Formula; Space group; System; measured; Functional; Remark; Result
HfSiC2; Pmm2, #25; -; -; PBE; doubtful: it includes the strain energy of another functional's geometry; formation energy from the elements 0.4 eV per atom
TaPbSe2; P-6m2, #187; uniaxial [11-20] strain of -1%; -; SevenNet-l3i5 (machine-learned potential); -; "E_strain 0.635 meV per atom; applied uniaxial stress (σ > 0 for tension) -0.827 GPa"
Pb3HfZrO7; I4mm, #107; -; -; MACE-MPA-0 (machine-learned potential); without LO-TO splitting; highest Γ-point phonon frequency 686 1/cm
Ga6AlP3As4; R3m, #160; uniaxial [11-20] strain of -3%; -; PBEsol; -; "a-axis lattice constant 3.934 Å; lattice parameter c 67.85 Å; calculated density 4.685 g/cc; nearest-neighbor distance averaged over all atoms 2.382 Å; minimum distance from Ga to its nearest neighbors 2.352 Å; maximum distance from Ga to its first-shell neighbors 2.447 Å"
TaMo4; Fmmm, #69; -; -; PBE; -; atomic volume 16 A^3/atom
TiV2RuO6; R3, #146; +1% isotropic strain within the (0001) plane; -; PBEsol; -; "density of states within about 0.2 eV of the Fermi energy 0.494 states/eV per atom; spin polarization around the Fermi energy 81.14 %; largest local magnetic moment (spin contribution) 1.654 Bohr magnetons; E_strain 1.241 meV per atom; average in-plane stress (tensile positive) 2.080 GPa"
gamma-TiCu; -; -; formation enthalpy = -19.2 kJ/mol (powder, high-temperature calorimetry); PBEsol; -; formation energy from the elements -0.1 eV per atom
Al4TeSeS2; -; sheet; -; r2SCAN; doubtful; electron affinity 3.8 eV
Mg2CdCu3O6; P3m1, #156; -; -; PBE; -; largest local magnetic moment (spin contribution) 0.600 Bohr magnetons
ordered Mg0.5Zn0.5O; P4/mmm, #123; uniaxial [110] strain of -0.8%; Mg0.5Zn0.5O (alloy, P63mc): band gap = 4.5 eV (film); PBEsol; -; calculated smallest direct gap 2.890 eV
TaWO4; Cmmm, #65; -; -; LAK; -; density of states within about 0.2 eV of the Fermi energy 0.388 states/eV per atom
PdSe; Fm-3m; -; -; optB86b-vdW; doubtful: it includes the strain energy of another functional's geometry; relative energy vs. the P42/m polymorph 78.14 meV per atom
4H-SiC; P63mc; -; band gap = 3.2 eV (4H, scanning tunnelling spectroscopy); PBE0@PBE; -; calculated energy band gap 3.8 eV
HfZr4TiN6; Pm, #6; -; -; PBEsol; -; density of states within about 0.4 eV of the Fermi energy 0.343 states/eV per atom
Sr4BiSb; Cmmm, #65; -; -; MACE-MPA-0 (machine-learned potential); -; atomic volume 39 A^3/atom
ilmenite-type LiTaO3; R-3, #148; -; LiTaO3 (R3c): band gap = 4.8 eV; PBE0@PBE; -; calculated energy band gap 6.9 eV
CrFe4B2Si; I4/mcm, #140; pressure: 5 GPa; -; MACE-MPA-0 (machine-learned potential); -; atomic volume 9 A^3/atom
YGa3; Pm-3m, #221; -; -; PBE; -; "density of states within about 0.2 eV of the Fermi energy 0.408 states/eV per atom; GH 37.50 GPa; Young's modulus (Voigt–Reuss–Hill average) 94.72 GPa; stiffness matrix element C11 115.8 GPa; stiffness matrix element C12 41.96 GPa; stiffness matrix element C44 37.89 GPa"
ScTaSbP; P-6m2, #187; uniaxial strain ∥ [1-100]: +2.4%, transverse dimensions constant; -; PBEsol; -; calculated energy band gap 0.0 eV
YbGeBiCl; R3m, #160; -; -; rev-vdW-DF2; -; atomic volume 29 A^3/atom
Fe2Co3Ni3; P-4m2, #115; -; -; MEAM (force field); without LO-TO splitting; highest Γ-point phonon frequency 301 1/cm
MoNbTe4; P-6m2, #187; -; -; LDA; -; atomic volume 24 A^3/atom
ordered Au3Ga0.5Al0.5F6; R-3m, #166; pressure: 20 GPa; -; PBEsol; -; atomic volume 12 A^3/atom
ordered Hf0.25Zr0.5Ti0.25N; Pmm2, #25; -; -; WC; -; calculated energy band gap 0.0 eV